{"compound": "Sb2S2Se", "space_group": "R-3m", "expt.": "Sb2S2Se (alloy, Pnma): band gap = 1.42 eV (film, optical transmission)", "method": "HSE03", "calculated direct gap E_g,dir [eV]": 0.910}
{"compound": "orthorhombic CH4N2O", "space_group": "Pnma", "method": "evGW0@r2SCAN", "calculated direct gap E_g,dir [eV]": 8.223}
{"compound": "AuRhGeS4", "space_group": "Imma", "system": "-2.25% biaxial strain in the (100) plane", "method": "r²SCAN", "calculated direct gap E_g,dir [eV]": 0.901}
{"compound": "YLuAl2O6", "space_group": "P-3m1", "system": "+1% uniaxial strain along [1-100]", "method": "TASK", "calculated direct gap E_g,dir [eV]": 6.042}
{"compound": "monoclinic In2Ga2SSe3", "space_group": "Pm", "system": "biaxially strained by -2.4% in the (001) plane", "method": "vdW-DF-C09", "calculated direct gap E_g,dir [eV]": 1.249}
{"compound": "monoclinic C12H12O4", "space_group": "C2/m", "system": "at p = 1.5 GPa", "method": "HSE06+D3(BJ)", "calculated direct gap E_g,dir [eV]": 6.037}
{"compound": "tetragonal Zr3GeO8", "space_group": "I-42m", "method": "r²SCAN", "calculated direct gap E_g,dir [eV]": 4.747}
{"compound": "monoclinic C4H6O2", "space_group": "P21/c", "system": "at p = 1.5 GPa", "method": "evGW0@r2SCAN", "calculated direct gap E_g,dir [eV]": 9.088}
{"compound": "monoclinic Hf3Se4Te2", "space_group": "C2/m", "system": "at p = 1 GPa", "method": "HSE06+D3(BJ)", "calculated direct gap E_g,dir [eV]": 0.746}
{"compound": "TeSe3O8", "space_group": "C2", "method": "GGA-PBEsol", "calculated direct gap E_g,dir [eV]": 2.866}
{"compound": "rhombohedral RbYIn2Cl6", "space_group": "R3", "method": "GW (G0W0 from r2SCAN)", "calculated direct gap E_g,dir [eV]": 6.168}
{"compound": "triclinic C3H6N10O3", "space_group": "P1", "system": "at p = 2 GPa", "method": "HSE06+D3(BJ)", "calculated direct gap E_g,dir [eV]": 2.530, "orientationally averaged effective hole mass (harmonic average) [m_e]": 1.681}
{"compound": "elpasolite Cs2NaScCl6", "system": "biaxially strained by +1% in the (001) plane", "method": "DD-r2SCANH", "calculated direct gap E_g,dir [eV]": 7.707}
{"compound": "tetragonal Ba2SeH2", "space_group": "I4/mmm", "system": "under uniaxial strain of -1.6% in the [100] direction", "method": "SCAN", "calculated direct gap E_g,dir [eV]": 2.340}
{"compound": "trigonal Li2TiCl6", "space_group": "P-31m", "method": "HSE06+D3", "calculated direct gap E_g,dir [eV]": 3.636}
{"compound": "monoclinic K3Rb3H4Cl2", "space_group": "C2", "method": "HISS", "calculated direct gap E_g,dir [eV]": 5.209, "G_VRH [GPa]": 9.18, "modulus of elasticity (Hill average) [GPa]": 22.64, "Poisson's ratio (Hill)": 0.233, "v_L (polycrystal) [km s⁻¹]": 3.466, "shear sound speed (polycrystalline) [km s⁻¹]": 2.044}
{"compound": "orthorhombic Cs4Ca2Cl4IBr3", "space_group": "Amm2", "system": "uniaxial ε_[010] = +1%, ε_⊥ = 0", "method": "MGGAC", "calculated direct gap E_g,dir [eV]": 5.920}
{"compound": "tetragonal Hg2MgSTe2", "space_group": "I-4m2", "system": "biaxially strained by -1% in the (110) plane", "method": "GGA-PBEsol", "calculated direct gap E_g,dir [eV]": 0.175}
{"compound": "TeAsBr", "space_group": "C2/m", "method": "HSE06+D3", "calculated direct gap E_g,dir [eV]": 1.430, "G_VRH [GPa]": 6.94, "modulus of elasticity (Hill average) [GPa]": 18.51, "Poisson's ratio (Hill)": 0.335}
{"compound": "C10H10Ru", "space_group": "Pnma", "system": "+4.5% shear strain between [100] and [001]", "method": "rVV10", "remark": "doubtful: the cell isn't fully relaxed", "calculated direct gap E_g,dir [eV]": 3.115}
{"compound": "Mg4SnSiO8", "space_group": "P3m1", "method": "rSCAN", "calculated direct gap E_g,dir [eV]": 3.756}
{"compound": "AgCuAl2S4", "space_group": "I-42m", "system": "at 5 GPa", "method": "DFT-LDA", "calculated direct gap E_g,dir [eV]": 1.718}
{"compound": "monoclinic TeAsI", "space_group": "P21/m", "method": "evGW@r2SCAN", "calculated direct gap E_g,dir [eV]": 1.435}
{"compound": "rhombohedral LiSc2BiO6", "space_group": "R3", "system": "biaxially strained by -2.25% in the (0001) plane", "method": "AM05", "calculated direct gap E_g,dir [eV]": 2.537}
{"compound": "monoclinic Mg2SnZnO4", "space_group": "P2/m", "system": "at p = 16 GPa", "method": "DFT-LDA", "calculated direct gap E_g,dir [eV]": 1.163}
{"compound": "orthorhombic SnSSe", "space_group": "I212121", "method": "HSE06@PBE", "calculated direct gap E_g,dir [eV]": 2.462}
{"compound": "orthorhombic Lu2S3", "space_group": "Pnma", "system": "under uniaxial strain of +2% in the [001] direction", "method": "HSE", "calculated direct gap E_g,dir [eV]": 1.577}
{"compound": "SrLaBiZrO6", "space_group": "R3", "method": "r2SCANh", "calculated direct gap E_g,dir [eV]": 4.724, "median of the energy distribution of optical transitions [eV]": 8.566}
{"compound": "antifluorite Li2S", "space_group": "Fm-3m", "method": "optB88-vdW", "calculated direct gap E_g,dir [eV]": 4.314}
{"compound": "monoclinic Ba2Mg2Sb3", "space_group": "C2/m", "system": "under uniaxial strain of +1% in the [001] direction", "method": "rMS-RPBEl", "calculated direct gap E_g,dir [eV]": 0.465}
{"compound": "monoclinic Cd6S2SeTe3", "space_group": "Cm", "system": "biaxially strained by -2% in the (001) plane", "method": "evGW0@r2SCAN", "calculated direct gap E_g,dir [eV]": 1.230}
{"compound": "trigonal SrAg2Te2", "space_group": "P-3m1", "method": "evGW0@r2SCAN", "calculated direct gap E_g,dir [eV]": 1.816}